Computed values

[HSE06] YSi2 [Fddd, No. 70]: volume = 19.0 Å³/atom [observed: YSi2 (P6/mmm): volume = 17.71 Å³/atom (diffraction)]
[vdW-DF3-opt2] MgKCsSe2 [I-4m2, No. 119]: volume = 33.6 Å³/atom